First-principles data

| Crystal | Symmetry | System | Method | Remark | Result | observed |
|---|---|---|---|---|---|---|
| hexagonal MoS2Te2W | P-6m2 | +1% uniaxial strain along [0001] | DFT (LDA) | without LO-TO splitting | maximum zone-center phonon frequency (no LO-TO splitting) 439 1/cm | - |
| tetragonal Co2KSe2 | I4/mmm | at 1.5 GPa | RPBE | doubtful: it relaxed to a cell whose proportions differ from the given one's by over 8% | volume per atom 20.8 Å3/atom | - |
| zinc telluride | - | +1.5% uniaxial strain along [110] | DFT-PBE | - | D_calc 5.393 g cm⁻³; mean nearest-neighbour (NN) spacing 2.677 Å; distance from zinc to the closest atom in its first coordination shell 2.677 Å; maximum distance from Zn to its first-shell neighbors 2.688 Å; ⟨ε⊥⟩ -0.399 % | unstrained ZnTe (F-43m): density 5.65 g/cm³ |
| Bi2GeTe4 | - | free-standing 2D crystal | DFT-PBEsol | doubtful | valence band maximum below the vacuum level 5.20 eV | - |
| rhombohedral Ga3In3O12Sc2 | R3 | - | RPBE | - | conduction-band effective mass 0.29 m₀ | - |
| ordered W0.5Mo0.5S2 | - | free-standing 2D crystal, -0.75% biaxial strain in its plane | GFN1-xTB (tight binding) | - | computed smallest direct gap 1.865 eV | - |
| monoclinic O8Ti2VW | C2/m | - | PET-OMat-S (machine-learned potential) | - | volume per atom 11.1 Å3/atom | - |
| trigonal CrN4NbTa2 | P3m1 | -0.75% biaxial strain in the (11-20) plane | DFT-PBE | - | computed band-gap energy 0.00 eV | - |
| tetragonal BGeNi3 | I4/mcm | - | DFT-PBE | - | largest on-site spin moment 0.000 Bohr magnetons | - |
| wurtzite MgTe | P63mc | +2% biaxial strain in the (11-20) plane | DFT-PBEsol | without LO-TO splitting | maximum zone-center phonon frequency (no LO-TO splitting) 257 1/cm | - |
| InN | F-43m | - | HSE03 | - | computed band-gap energy 0.23 eV | band gap 0.61 eV (zincblende, direct) |
| rhombohedral ordered AlP0.5As0.5 | R3m | - | DFT-PBEsol | - | lattice constant a 3.941 Å; c-axis lattice parameter 19.32 Å; D_calc 3.064 g cm⁻³; mean nearest-neighbour (NN) spacing 2.393 Å; distance from phosphorus to the closest atom in its first coordination shell 2.371 Å; maximum distance from P to its first-shell neighbors 2.396 Å | - |
| wurtzite cadmium telluride | - | started as wurtzite | r2SCAN+D3(BJ) | - | formation energy per atom -0.52 eV per atom | CdTe (F-43m): formation enthalpy -24 kcal/mol (300 K) |
| Pb2HfTiO6 | Pmm2 | +1.2% biaxial strain in the (100) plane | DFT-PBE | - | computed smallest direct gap 2.435 eV | - |
| monoclinic B3Ni4 | C2/c | -1% biaxial strain in the (001) plane | DFT (LDA) | - | lattice constant a 6.198 Å; cell parameter along the b axis 4.741 Å; c-axis lattice parameter 7.779 Å; D_calc 7.929 g cm⁻³; mean nearest-neighbour (NN) spacing 1.953 Å; distance from nickel to the closest atom in its first coordination shell 2.026 Å | B3Ni4 (C2/c): a = 6.428, b = 4.88, c = 7.819 Å (crystal structure refinement, on the paper's own axes); unstrained B3Ni4 (monoclinic, C2/c): density 7.43 g/cm³ (theoretical density from lattice) |
| tetragonal AgO4Sr2Tl | P4/mmm | - | DFT-PBE | - | N(E) within ~0.2 eV of EF 0.043 states/eV per atom | - |
| Bi2BrCl4I | - | free-standing 2D crystal, +1.5% biaxial strain in its plane | GLLB-SC | - | conduction-band effective mass 0.83 m₀ | - |
| trigonal C2Ge2Si3Zr | P3m1 | - | MACE-MPA-0 (machine-learned potential) | - | volume per atom 15.1 Å3/atom | - |
| rhombohedral Al4C2Sn | R3m | - | DFT-PBE | - | N(E) within ~0.2 eV of EF 0.216 states/eV per atom | - |
| monoclinic O9Pb3Ti2Zr | Cm | - | PET-MAD-S 1.6 (machine-learned potential) | - | volume per atom 13.4 Å3/atom | - |
| orthorhombic MoTi | Cmmm | at 4 GPa | DFT-PBE | - | computed band-gap energy 0.00 eV | - |
| trigonal AlAs3Ga3Sb | P3m1 | - | GFN1-xTB (tight binding) | - | bulk modulus K 59 GPa | - |
| orthorhombic HfSi4W | Amm2 | on the lattice of TiWSi4 | DFT (LDA) | - | N(E) within ~0.2 eV of EF 0.422 states/eV per atom | - |
| tetragonal GdIr4Sn6 | I-42m | - | PBE+U | - | volume per atom 22.0 Å3/atom | - |
| rhombohedral Cs2F3GaI3Tl | R3m | - | DFT-PBE | doubtful | hole conductivity effective mass (directional harmonic mean) 0.925 m₀ | - |
| rhombohedral ordered LiCl0.5I0.5 | R-3m | - | DFT (LDA) | doubtful | c-axis lattice parameter 18.65 Å | - |
| LiVSe2 | R-3m | - | PET-OMat-S (machine-learned potential) | without LO-TO splitting | maximum zone-center phonon frequency (no LO-TO splitting) 253 1/cm | - |
| tetragonal Al2Ru | P4/mmm | - | MS2 | - | N(E) within ~0.2 eV of EF 0.355 states/eV per atom; mean Fermi speed 8.410 10⁵ m/s | - |
| monoclinic Ge3N8Si2Zr | Pm | - | DFT-PBEsol | - | ⟨dNN⟩ (Zr site, 4-fold coordination) 2.007 Å | - |
| CO2V2 | - | free-standing 2D crystal | DFT-PBEsol | - | lattice constant a 3.066 Å; mean nearest-neighbour (NN) spacing 1.810 Å; thickness excluding van der Waals radii 4.185 Å | - |
| S2Se2TiW | - | free-standing 2D crystal | DFT-PBE | doubtful | work function 5.17 eV | - |
| monoclinic IInMgS2 | P2/m | - | PET-MAD-S 1.6 (machine-learned potential) | without LO-TO splitting | maximum zone-center phonon frequency (no LO-TO splitting) 354 1/cm | - |